With DFT-PBE, we obtain for bismuth nickel manganese oxide (Bi$_2$NiMnO$_6$) [No. 87] a mean atomic volume of 11.6 Å³ per atom.

With DFT-r2SCAN, we obtain for Al2 Be2 Ca1 P4 [No. 164] a mean atomic volume of 18.1 Å³ per atom.

Calculations on alpha-NaFeO2-type SrHfN$_2$ with r²SCANh yield a mean atomic volume of 14.2 Å³ per atom.

Calculations on Ag1 Hg1 Rb1 Te2 [No. 119] with DFT-r2SCAN yield a mean atomic volume of 32.7 Å³ per atom.

Calculations on B1 Ba2 Sb1 Se5 [No. 11] with r²SCAN+rVV10 yield a mean atomic volume of 30.3 Å³ per atom.

Calculations on Al3 Cu1 Ni2 Sc3 [No. 174] with DFT-r2SCAN yield a mean atomic volume of 16.0 Å³ per atom.

Calculations on Ni5 Pt1 Ti2 [No. 139] with DFT-PBE yield a mean atomic volume of 12.5 Å³ per atom.

With r²SCAN+rVV10, we obtain for AgCuHgI4 [I-4] a mean atomic volume of 34.1 Å³ per atom.

Calculations on B1 Hf2 Ir4 Os2 [No. 139] with DFT-r2SCAN yield a mean atomic volume of 14.5 Å³ per atom.

With DFT-r2SCAN, we obtain for Sc2NbWCN3 [P3m1] a mean atomic volume of 10.7 Å³ per atom.

With DFT-PBEsol, we obtain for Cu4 Na1 S4 [No. 164] a mean atomic volume of 16.3 Å³ per atom.

Calculations on Ba2 O6 Ti1 Zr1 [No. 99] with DFT-HSE06 yield a mean atomic volume of 13.8 Å³ per atom.

Calculations on Cu3 O2 Rb1 [No. 164] with DFT-PBE yield a mean atomic volume of 21.0 Å³ per atom.

Calculations on Ca5 Sb3 [No. 193] with r²SCAN+rVV10 yield a mean atomic volume of 30.5 Å³ per atom. In the lab, Ca5 Sb3 (P63/mcm) shows a volume of 31.02 Å³/atom (diffraction).

Calculations on KB3H8 [Cmcm] with DFT-r2SCAN yield a mean atomic volume of 9.7 Å³ per atom. When KB3H8 (Cmcm) is measured, the volume is 10.25 Å³/atom (298 K, diffraction).

Calculations on Ga1 Mn3 N3 [No. 8] with DFT-r2SCAN yield a mean atomic volume of 11.5 Å³ per atom.

With DFT-PBE, we obtain for Cl6 Ni1 Rb2 [No. 225] a mean atomic volume of 28.4 Å³ per atom.

With DFT-r2SCAN, we obtain for Ge4 Pt3 Tb1 [No. 166] a mean atomic volume of 18.7 Å³ per atom.

With DFT-PBE, we obtain for yttrium dichloride (YCl$_2$) [No. 139] a mean atomic volume of 27.0 Å³ per atom.

Calculations on N4 Ta3 Zr5 [No. 99] with DFT-r2SCAN yield a mean atomic volume of 14.6 Å³ per atom.

Calculations on Ag1 Ca1 Sb1 [No. 62] with DFT-PBE yield a mean atomic volume of 25.3 Å³ per atom. In the lab, it shows a volume of 24.75 Å³/atom (diffraction).

With DFT-PBE, we obtain for Ge2 Li7 [No. 65] a mean atomic volume of 15.2 Å³ per atom.

With HSEsol, we obtain for KNdGeS4 [P21] a mean atomic volume of 25.9 Å³ per atom.

With DFT-r2SCAN, we obtain for Al1 Sb1 Sr1 Te4 [No. 40] a mean atomic volume of 36.6 Å³ per atom.

Calculations on In1 Ir2 Lu1 [No. 225] with DFT-r2SCAN yield a mean atomic volume of 17.5 Å³ per atom.

Calculations on F8 Lu2 O2 Sr3 [No. 12] with DFT-r2SCAN yield a mean atomic volume of 14.5 Å³ per atom.

Calculations on BaCu2Cd(CN)4 [P4/mmm] with DFT-r2SCAN yield a mean atomic volume of 19.9 Å³ per atom.

Calculations on O6 Ru1 V2 [No. 136] with r²SCAN+U yield a mean atomic volume of 10.1 Å³ per atom.

Calculations on Ca1 Co1 N1 [No. 129] with DFT-r2SCAN yield a mean atomic volume of 14.5 Å³ per atom.

Calculations on Ir1 Li6 Pt2 [No. 166] with DFT-r2SCAN yield a mean atomic volume of 13.4 Å³ per atom.

With DFT-r2SCAN, we obtain for Gd2CBr [P63/mmc] a mean atomic volume of 21.6 Å³ per atom.

With r²SCAN+U, we obtain for Cu1 F6 Mn2 [No. 65] a mean atomic volume of 14.7 Å³ per atom.